Simulation summary

We ran r2SCAN+rVV10 on an Al2GaSb3(11-20) slab (P3m1) (6.5-Å-thick slab) (remark: doubtful: the gap is so narrow that the bands may be crossed or inverted) and found that its theoretical lowest direct band-gap energy E_dir is 0.466 eV.

We ran HSE06 on Zr2HfS6 (P-3m1) and found that its theoretical lowest direct band-gap energy E_dir is 1.029 eV.

When a two-dimensional structure of Ga3TlGe4Te4 (Cm) (2 ML) is calculated with HSE06 (remark: doubtful: the step to a band edge, which was taken from another method's bands, may not hold here), the theoretical lowest direct band-gap energy E_dir is 0.663 eV.

We ran HSE06+D3(BJ) on the (100) surface of CaMgH4 (P21/m) (17.3 Å film) and found that its theoretical lowest direct band-gap energy E_dir is 4.084 eV.

When a scheelite ZrGeO4(001) slab (10.7-Å-thick slab) is calculated with HSE06@PBE, the theoretical lowest direct band-gap energy E_dir is 5.614 eV.

When a B-Ta2O5(001) slab (13.4-Å-thick slab) is calculated with HSEsol, the theoretical lowest direct band-gap energy E_dir is 4.280 eV. Experimentally, bulk Ta2O5 (Amm2) has a band gap of 4.0 eV (powder, diffuse reflectance).

We ran PBEsol on a wurtzite AlN(11-20) slab (4.7-Å-thick slab) and found that its theoretical lowest direct band-gap energy E_dir is 2.068 eV. Measurements on bulk AlN (wurtzite, P63mc) find a band gap of 6.2 eV (298 K).

When a sheet of Sn2SSe (Pmc21) (3 layers) is calculated with HSE06@PBE, the theoretical lowest direct band-gap energy E_dir is 1.403 eV.

We ran HSE06@PBE on a SnGeSi4(100) slab (Imm2) (6.0 Å slab, dangling bonds saturated with H) and found that its theoretical lowest direct band-gap energy E_dir is 1.793 eV.

When the (11-20) surface of InGaP2 (P3m1) (8.0 Å film) is calculated with HSE06@PBE, the theoretical lowest direct band-gap energy E_dir is 2.513 eV. When bulk InGaP2 (alloy, F-43m) is measured, the band gap is 1.9 eV (295 K).

When chalcopyrite AgInSe2 (I-42d) is calculated with HSEsol, the theoretical lowest direct band-gap energy E_dir is 0.801 eV. Experiment gives it a band gap of 1.2 eV (powder, optical band gap).

When ordered Ga0.5Al0.5Sb (Pmc21) is calculated with HSE06@PBE, the theoretical lowest direct band-gap energy E_dir is 0.952 eV.

We ran PBEsol on an orthorhombic CaCl2(010) slab (Pnnm) (16.2-Å-thick slab) and found that its theoretical lowest direct band-gap energy E_dir is 5.289 eV. In the lab, bulk CaCl2 (Pnnm) shows a band gap of 10.5 eV (single crystal, XPS and quantum yield).

When a sheet of Hf2ZrS2Se4 (Cm) (2 layers) is calculated with PBE0@PBE, the theoretical lowest direct band-gap energy E_dir is 2.126 eV.

When an ordered In0.5Ga0.5As(100) slab (Pmn21) (16.5-Å-thick slab) is calculated with HSE06, the theoretical lowest direct band-gap energy E_dir is 1.375 eV. Experiment gives bulk In0.5Ga0.5As (alloy, F-43m) a band gap of 0.81 eV.

We ran LDA on a two-dimensional structure of HfSSe (P3m1) (5 ML) and found that its theoretical lowest direct band-gap energy E_dir is 1.336 eV.

When the (11-20) surface of CdZnS2 (R3m) (6.0 Å film) is calculated with PBEsol+D3(BJ), the theoretical lowest direct band-gap energy E_dir is 1.952 eV.

We ran r2SCAN+SOC on a (10-10) film of GeTe (about 7 Å thick, with Se for the outermost Te) and found that its theoretical lowest direct band-gap energy E_dir is 0.291 eV.

When a cubic SnTe(001) slab (9.6-Å-thick slab) is calculated with HSEsol, the theoretical lowest direct band-gap energy E_dir is 0.613 eV. In experiments on bulk SnTe (Fm-3m), the band gap is 0.2 eV.

We ran HSE06 on a (010) film of SiO2 (about 9 Å thick, with Se for the outermost O) and found that its theoretical lowest direct band-gap energy E_dir is 1.731 eV.

When an ordered ZnS0.5Se0.5(10-10) slab (P63mc) (13.4-Å-thick slab) is calculated with PBE0@PBE, the theoretical lowest direct band-gap energy E_dir is 3.399 eV.

We ran HSE06 on a two-dimensional structure of GaInSe3 (R3m) (1-layer) and found that its theoretical lowest direct band-gap energy E_dir is 1.210 eV.

When BN (P-6m2) is calculated with HSE03 (remark: doubtful: the step to a band edge, which was taken from another method's bands, may not hold here), the theoretical lowest direct band-gap energy E_dir is 5.587 eV. Experimentally, BN (hexagonal (layered), P63/mmc) has a smallest direct gap of 6.42 eV (film, 300 K, photocurrent excitation spectroscopy).

We ran HSE06@PBE on a zinc-blende GaN(110) slab (4.8-Å-thick slab) and found that its theoretical lowest direct band-gap energy E_dir is 2.688 eV. When bulk GaN (zincblende, F-43m) is measured, the band gap is 3.27 eV (direct).